{"compound": "ordered Ge₀.₂₅Sn₀.₇₅O₂", "space_group": "Immm", "method": "rigid-ion Morse (force field)", "volume [A^3/atom]": 11.3}
{"compound": "GeSi₂C₂Sn", "space_group": "Cm", "system": "+1.5% [010] uniaxial strain", "method": "optB88-vdW", "volume [A^3/atom]": 15.8}
{"compound": "Ti₂PBr", "space_group": "P-6m2", "system": "+1% (0001) biaxial strain", "method": "PET-OMAD-S (machine-learned potential)", "volume [A^3/atom]": 16.4}
{"compound": "ordered CdS₀.₂₅Se₀.₇₅", "space_group": "Cm", "method": "MACE-MPA-0 (machine-learned potential)", "volume [A^3/atom]": 29.2}
{"compound": "In₂GaAlS₆", "space_group": "R3", "system": "R3-ordered, unlike-pair fraction 25%", "method": "PET-OMAD-S (machine-learned potential)", "volume [A^3/atom]": 19.7}
{"compound": "ScLaBiRuO₆", "space_group": "R3", "method": "CHGNet 0.3.0 (machine-learned potential)", "volume [A^3/atom]": 13.3}
{"compound": "In4GaP3Sb2", "space_group": "R3m", "system": "-0.75% biaxial strain in the (0001) plane", "method": "PBEsol", "volume [A^3/atom]": 27.6}
{"compound": "Pt2Hg2O7", "space_group": "Fd-3m", "system": "+1% uniaxial strain along [001]", "method": "PBE", "volume [A^3/atom]": 12.6}
{"compound": "rock-salt InN", "space_group": "Fm-3m", "method": "PBEsol", "volume [A^3/atom]": 12.6, "experiment": "InN (P63mc): volume = 15.39 Å³/atom (diffraction)"}
{"compound": "Ti₃GeO₈", "space_group": "P2", "method": "rigid-ion Morse (force field)", "volume [A^3/atom]": 10.1}
{"compound": "Heusler LuCu2In", "space_group": "Fm-3m", "method": "PBE+D3(BJ)", "volume [A^3/atom]": 16.9, "experiment": "volume = 17.24 Å³/atom (diffraction)"}
{"compound": "D023 ZrAl3", "space_group": "I4/mmm", "system": "+4.5% biaxial strain in the (001) plane", "method": "PBE", "volume [A^3/atom]": 18.7, "experiment": "unstrained ZrAl3 (I4/mmm): volume = 17.28 Å³/atom (diffraction)"}
{"compound": "CuAu-ordered Ga2PAs", "space_group": "P-4m2", "method": "SCAN", "volume [A^3/atom]": 21.5}
{"compound": "Li₄Cd₂SnGeS₈", "space_group": "Pm", "system": "at p = 1 GPa", "method": "r²SCAN", "volume [A^3/atom]": 21.6}
{"compound": "ordered AlP₀.₅As₀.₅", "space_group": "R3m", "system": "+0.75% (11-20) biaxial strain", "method": "GFN1-xTB (tight binding)", "volume [A^3/atom]": 21.7}
{"compound": "In2PAs", "space_group": "Cm", "system": "+2% uniaxial strain along [100]", "method": "GFN1-xTB (tight binding)", "volume [A^3/atom]": 27.4}